DFT results

Th₃AsN₃ in R3m, no. 160 by r²SCAN+rVV10 → density 9.95 g/cm^3, E_hull (compound itself excluded from the hull) -6 meV/atom, cohesive energy (E_coh) 7.08 eV atom⁻¹
TaNb4C4 in Cm by DFT-r2SCAN → density 9.02 g/cm^3, E_hull (compound itself excluded from the hull) 11 meV/atom, cohesive energy (E_coh) 7.80 eV atom⁻¹, electronic DOS g(EF) 0.29 per eV per atom
Sc₂HfN₃ in P3̄m1, no. 164 by DFT-PBEsol → density 7.66 g/cm^3, E_hull (compound itself excluded from the hull) 12 meV/atom, electronic DOS g(EF) 0.17 per eV per atom
NaSr₄B₃N₆ in Im3̄m, no. 229 by DFT-r2SCAN → net spin moment 0.00 Bohr magnetons per atom
ZrTiAl in P6₃/mmc, no. 194, (101̄2) surface plane by DFT-r2SCAN → surface energy per unit area 1.85 J/m²
Hf₂GeSb₃ in P4̄m2, no. 115 by r²SCAN, Reuss's bound at 300 K → r2SCAN Reuss-averaged bulk modulus at 300 K 95.3 GPa
Sm₂PdGa₃ in Cm, no. 8 by DFT-r2SCAN → shear modulus 46 GPa, elastic modulus 116 GPa
Ag₄O₃ in I4₁/amd, no. 141 by DFT-r2SCAN → density 7.07 g/cm^3, E_hull (compound itself excluded from the hull) 18 meV/atom, cohesive energy (E_coh) 2.98 eV atom⁻¹
Cu₂MgIn₂S₅ in Cm, no. 8, (712̄) surface plane by r²SCAN+rVV10 → surface energy per unit area 0.70 J/m²
Lu₂Cu₂O₅ in Pna2₁, no. 33 by DFT-HSE06 → volume per atom 12.6 A^3/atom [expt.: volume = 12.50 Å³/atom (diffraction)]
CdSbP in C2 by HSE06+D3 → enthalpy of formation -0.01 eV atom⁻¹
NaZnP in P6₃/mmc, no. 194 by DFT-r2SCAN → enthalpy of formation -0.55 eV atom⁻¹
ZrTa₃N₆ in P2₁/m, no. 11, neutral missing nitrogen atom by DFT-r2SCAN → M_tot(with vacancy) − M_tot(pristine) 0.00 μB
corundum-type dititanium trioxide in R3̄c, no. 167 by DFT-r2SCAN → shear modulus 96 GPa, elastic modulus 254 GPa [expt.: shear modulus = 94.51 GPa (α-Al2O3 type, 296 K, Hill average of single-crystal constants, ultrasonic pulse)]
NbAuAl₂ in P4/mmm, no. 123, (212) surface plane by DFT-r2SCAN → electron work function 4.39 eV
α-gallium mononitride, vanadium replacing gallium by the study of a defect (r²SCAN, against HSE06's band edges) → defect formation enthalpy at mid-gap EF under the growth conditions most favourable to the defect 1.08 eV
CaAg₂O₄ in I4₁/a, no. 88 by DFT-HSE06 → computed Eg^dir 2.60 eV
Ba₁₆MnZr₇O₃₂ in P4/mmm, no. 123 by r²SCAN0 (remark: the magnetic order is undecided) → net spin moment 0.05 Bohr magnetons per atom
Cu₁₆GaB₁₅Se₃₂ in I4̄, no. 82 by r²SCANh → net spin moment 0.00 Bohr magnetons per atom
B8 magnesium telluride by r²SCAN+rVV10 → density 4.85 g/cm^3, E_hull (compound itself excluded from the hull) 23 meV/atom, cohesive energy (E_coh) 3.17 eV atom⁻¹ [expt.: MgTe (phase not stated): cohesive energy = 132 kcal/mol (four-coordinate structure); MgTe (wurtzite, P63mc): density = 3.85 g/cm³]
Fe3Ni4Al in I4/mmm by DFT-r2SCAN → highest magnetic moment on any atom 3.02 μB, μ0M 1.41 T, absolute DOS spin polarization at EF 36 %, min(E_non-FM) − EFM 37 meV per magnetic atom
Ba7TiTa16O48 in P-31m by r²SCANh (remark: the magnetic order is undecided) → highest magnetic moment on any atom 1.63 μB, μ0M 0.02 T
Ca₃Pt₂Cu in Pnma, no. 62, (201) surface plane by DFT-r2SCAN → electron work function 3.08 eV
TbBiSe₃ in R3m, no. 160 by r²SCAN+D4 → enthalpy of formation -1.29 eV atom⁻¹
Mg₆MnO₈ in Fm3̄m, no. 225 by DFT-HSE06 → computed energy gap 4.46 eV
BaGe₇P₁₂ in R3̄, no. 148 by r²SCAN+rVV10 → volume per atom 21.5 A^3/atom
RuO4 in P-43n, (310) surface by r²SCAN+rVV10 → surface energy per unit area 0.19 J/m²
Ti₃MoGa₂ in Cmmm, no. 65, (010) surface plane by DFT-r2SCAN → electron work function 4.34 eV
ScNbNi₂Sn₂ in I4̄2d, no. 122 by r²SCAN+rVV10 → bulk modulus K 135 GPa
HfZr₄N in C2/c, no. 15, interstitial bromine by DFT-r2SCAN → binding energy of a single interstitial Br atom -0.06 eV, partial atomic volume of a single added Br atom 22.5 Å3, M_tot(host cell + one Br atom) − M_tot(host cell) 0.00 μB
Ti₆Ni₇Al₁₆ in Fm3̄m, no. 225, (111) surface plane by RPBE → hydrogen adsorption energy calculated with the RPBE functional -1.245 eV
Pr6Zn5 in Immm by DFT-r2SCAN → enthalpy of formation -0.25 eV atom⁻¹